Crystal  Space group  Case  Functional  Computed smallest direct gap [eV]  measured
zinc-blende ZnS  F-43m  +0.75% uniaxial strain along [111]  HSE06@PBE  3.360  unstrained ZnS (sphalerite, F-43m): band gap = 3.54 eV (298 K)
ordered Hf0.5Zr0.5O2  -  free-standing 2D crystal, uniaxially strained in-plane by +2%, normal to a shortest lattice vector, remaining dimensions unchanged  HSE06@PBE  6.616  -
w-boron nitride  No. 186  -  DFT-PBE  8.227  BN (hexagonal (layered), P63/mmc): smallest direct gap = 6.42 eV (film, 300 K, photocurrent excitation spectroscopy)
monoclinic GeSiN2O  No. 8  -  AM05  3.927  -